First-principles data

r²SCAN+SOC gives Ge at the Al position (site 1 of 3) in tetragonal Al6PtNi3Ru2 in P4/mmm (4.17% Ge substitution) a density of states within about 0.4 eV of the Fermi level of 0.367 states/eV per atom. r²SCAN+SOC gives MnPtNi4 in P2/m a density of states within about 0.4 eV of the Fermi level of 0.814 states/eV per atom, a largest spin moment on one atom of 3.771 μB and a largest orbital moment on one atom, in size of 0.058 μB. PBEsol predicts that C at the N position (next to 4 Al) in tetragonal Al3Ga2N4P in I-4m2 (1 out of 20) has a density of states within about 0.4 eV of the Fermi level of 0.073 states/eV per atom. r²SCAN predicts that monoclinic CoCaAsO4F in C2/c has a largest spin moment on one atom of 2.643 μB. PET-OMat-S (machine-learned potential) predicts that tetragonal SnTiZr in I4/mmm has a volume of 21 Å³/atom. PET-OMAD-S (machine-learned potential) predicts that orthorhombic GaZr2Y in Cmcm has a formation energy of -0.4 eV/atom. HSE06+D3 gives a nanosheet of monoclinic TiHf3S4Se4 in Cm (1 layer thick) a calculated smallest direct gap of 1.076 eV. r²SCAN gives Ga at the In position in tetragonal InAg3 in I4/mmm (20% Ga substitution) a mean distance from the doped site to its 12 nearest neighbours of 2.911 Å and a change in volume per atom of -1.363 %. SevenNet-0+D3(BJ) (machine-learned potential) predicts that monoclinic Pt2Sn3S10 in C2/m has a volume of 21 Å³/atom. r²SCAN gives YZr2Zn in P4mm a density of states within about 0.2 eV of the Fermi level of 1.063 states/eV per atom and a mean Fermi velocity of 2.158 10⁵ m/s. PBEsol gives tetragonal GaPd2MgSr in I-4m2 a density of states within about 0.4 eV of the Fermi level of 0.451 states/eV per atom. PBEsol predicts that the (100) facet of tetragonal In3Ti in I4/mmm (slab thickness = 6.2 Å) has a work function of 4.3 eV. r²SCAN+SOC gives the neutral Ar interstitial in tetragonal Cu2CaSr2 in P4/mbm (pure-element reservoirs, 30-atom supercell) (remark: doubtful: it includes the strain energy of another functional's geometry) a formation energy of 2.6 eV. r²SCAN predicts that Al substituting for Ge in SrRu2Ge2 in I4/mmm (1 in 10) has a substitution energy of 0.5 eV. LDA predicts that a neutral In vacancy in ScIr2In in Fm-3m (32-atom cell) (remark: doubtful: the average over energy may be far from the value at the Fermi level itself, and can even change the other way) has a density of states within about 0.4 eV of the Fermi level of 0.328 states/eV per atom. r²SCAN predicts that trigonal Zn2Cd2SSe3 in P3m1 has a lattice constant a of 4.111 Å and a lattice constant c of 13.59 Å. r²SCAN gives Au at the Ir position in tetragonal CuIr2Zr in P4/mmm (6.25% Au substitution) a density of states within about 0.4 eV of the Fermi level of 0.586 states/eV per atom. AM05 predicts that As substituting for Mo in D019 MoCo3 in P63/mmc (1 in 6) (remark: doubtful: it includes the strain energy of another functional's geometry) has a substitution energy of 0.3 eV. HSE06 predicts that the (001) facet of monoclinic VK2Br6 in C2/m (slab thickness = 11.8 Å) has a magnetic moment of 0.1 μB/atom. EV93 gives orthorhombic Sn2Ir2Ce in Cmme a largest spin moment on one atom of 0.767 μB. HSE06 predicts that the (001) facet of tetragonal NiTa in P4/nmm (slab thickness = 5.8 Å) (remark: doubtful: it includes the strain energy of another functional's geometry) has a surface energy of 3.9 J/m2. r²SCAN gives the (100) facet of tetragonal CuNa2CsS2 in I4/mmm (slab thickness = 4.9 Å) an ionization potential of 3.3 eV. r²SCAN gives the (110) facet of tetragonal IrV2Ti2 in I4/mmm (slab thickness = 8.6 Å) a calculated band gap of 0.0 eV. r²SCAN gives the (100) facet of orthorhombic GaCu2Y2 in Immm (slab thickness = 4.1 Å) a density of states within about 0.2 eV of the Fermi level of 0.731 states/eV per atom. r²SCAN predicts that Ta at the vanadium position in cubic V2ZrO7 in Pa-3 (1 out of 8) has a calculated widest gap near the Fermi level of 2.976 eV and a calculated gap between filled and empty levels of 2.976 eV. Experimentally, undoped V2ZrO7 (Pa-3) has an optical gap of 2.05 eV (ceramic, 298 K, UV-vis absorption). PBEsol gives a neutral Se monovacancy (next to 3 Cd and 1 Hg) in monoclinic HgCdSSe in Cm (pure-element reservoirs, 32-atom supercell) a formation energy of 2.0 eV. PBEsol predicts that the (111) facet of cubic PtGe2 in Fm-3m (slab thickness = 10.4 Å) has a work function of 4.4 eV. r²SCAN predicts that rhombohedral LuLaO3 in R-3 has a calculated band gap of 4.3 eV. Experiment gives LuLaO3 (Pnma) an optical gap of 5.6 eV (at an unstated temperature, on a single crystal). PET-OMat-S (machine-learned potential) gives monoclinic InTbS2 in C2/m a volume of 26 Å³/atom. r²SCAN+rVV10 predicts that the (010) facet of monoclinic BiSn2AgNi3 in Cm (slab thickness = 8.3 Å) has a density of states within about 0.2 eV of the Fermi level of 0.606 states/eV per atom. rev-vdW-DF2 gives a neutral Ta-on-Hf antisite in HfTaSe4 in P-3m1 (36-atom cell) a density of states within about 0.4 eV of the Fermi level of 0.409 states/eV per atom. HSE06 predicts that quadruple perovskite CdCu3Fe4O12 (remark: doubtful) has a largest spin moment on one atom of 3.677 μB.